Simulation summary

Crystal & Space group & System & Theory & Remark & Result & observed \\
\hline
Ru2Cu5Al5 & R3 & -2% biaxial strain in the (0001) plane & DFT-PBE & - & density of states within about 0.4 eV of the Fermi level 0.430 states/eV per atom; energy relative to the unstrained cell 9.174 meV/atom; mean in-plane stress, positive in tension -5.586 GPa & - \\
ordered Zr0.25Ti0.75Si & No. 6 & - & DFT-PBE & - & density of states within about 0.2 eV of the Fermi level 0.317 states/eV per atom & - \\
Cd3ZnSe4 & P-43m & - & HSE06@PBE & - & calculated band gap 1.60 eV & - \\
silver & No. 166 & -3% [1-100] uniaxial strain & DFT-r2SCAN & - & density of states within about 0.2 eV of the Fermi level 0.264 states/eV per atom; mean Fermi velocity 14.03 10⁵ m/s; uniaxial stress, positive in tension -2.605 GPa & - \\
ordered Ge0.125Si0.875 & No. 215 & (001) biaxial strain, ε = -2.25% & DFT (LDA) & - & lowest optical phonon at the zone centre (negative if imaginary) 98.90 cm⁻¹ & - \\
Sr2TiRuO6 & I4/m & - & MACE-MPA-0 (machine-learned potential) & - & lowest optical phonon at the zone centre (negative if imaginary) 10.63 cm⁻¹ & - \\
lead selenide & No. 225 & at the lattice parameters of PbS & DFT-r2SCAN & doubtful: the k-points may have missed a band edge, or a crossing of bands & calculated smallest direct gap 0.404 eV & unstrained PbSe (rocksalt, Fm-3m): smallest direct gap 0.29 eV (300 K) \\
Sc2YAlO6 & No. 187 & under 16 GPa pressure & DFT (LDA) & - & lattice constant a 3.361 Å; density 4.561 g/cm³; mean distance to the nearest neighbour 1.953 Å; mean distance from the Y site to its 5 nearest neighbours 2.030 Å & - \\
ordered Cd0.5Hg0.5Se & No. 156 & (11-20) biaxial strain, ε = -4.5% & DFT-PBEsol & - & volume 27.6 Å³/atom & - \\
BaReO3 & No. 186 & - & vdW-DF-C09 & - & volume 14.9 Å³/atom & - \\
pyrochlore Lu2Zr2O7 & No. 227 & - & DFT-PBE & without LO-TO splitting & highest zone-center phonon frequency 763 cm-1 & - \\
Bi2IrAlO6 & No. 123 & - & DFT-PBEsol & - & lowest optical phonon at the zone centre (negative if imaginary) -320.2 cm⁻¹ & - \\
Pt2Cu3Al5 & No. 123 & (001) biaxial strain, ε = +1.5% & DFT-r2SCAN & - & mean in-plane stress, positive in tension 2.263 GPa & - \\
Ta3Re7 & No. 156 & - & MACE-MPA-0 (machine-learned potential) & - & formation energy 0.12 eV/atom & - \\
indium monosulfide & - & free-standing 2D crystal & DFT-PBE & - & mean in-plane Young's modulus of the sheet 52.95 N/m & - \\
Fe2Co3Pt3 & No. 115 & +1.2% [001] uniaxial strain & EAM (force field) & - & energy relative to the unstrained cell 0.417 meV/atom; uniaxial stress, positive in tension 0.932 GPa & - \\
CsLiCrO4 & F-43m & -3% biaxial strain in the (111) plane & PET-MAD-S 1.6 (machine-learned potential) & without LO-TO splitting & highest zone-center phonon frequency 952 cm-1 & - \\
LaIn3 & No. 221 & - & LDA+U & - & volume 25.3 Å³/atom & - \\
Li4PbSe2I2 & No. 123 & - & LAK & doubtful: it includes the strain energy of another functional's geometry & formation energy -1.17 eV/atom & - \\
SnReS2Te2 & P-6m2 & - & rev-vdW-DF2 & - & net magnetic moment 0.00 μB/atom & - \\
ZrSnO4 & No. 164 & (0001) biaxial strain, ε = -1.5% & PBE+D3(BJ) & - & calculated smallest direct gap 2.575 eV & - \\
alpha-hafnium nitride bromide & - & under 6 GPa pressure & PBE+D3(BJ) & - & volume 18.7 Å³/atom & HfNBr (Pmmn) at ambient pressure: volume 21.12 Å³/atom (diffraction) \\
Li2NiIn & No. 216 & - & DFT (LDA) & - & volume 13.7 Å³/atom & - \\
Na3SbO3 & No. 217 & under 6 GPa pressure & DFT-PBEsol & - & lattice constant a 9.145 Å; density 4.146 g/cm³; mean distance to the nearest neighbour 2.104 Å; shortest distance from Sb to its first shell of neighbours 1.946 Å; longest distance from Sb to its first shell of neighbours 1.946 Å; change in volume -10.14 % & - \\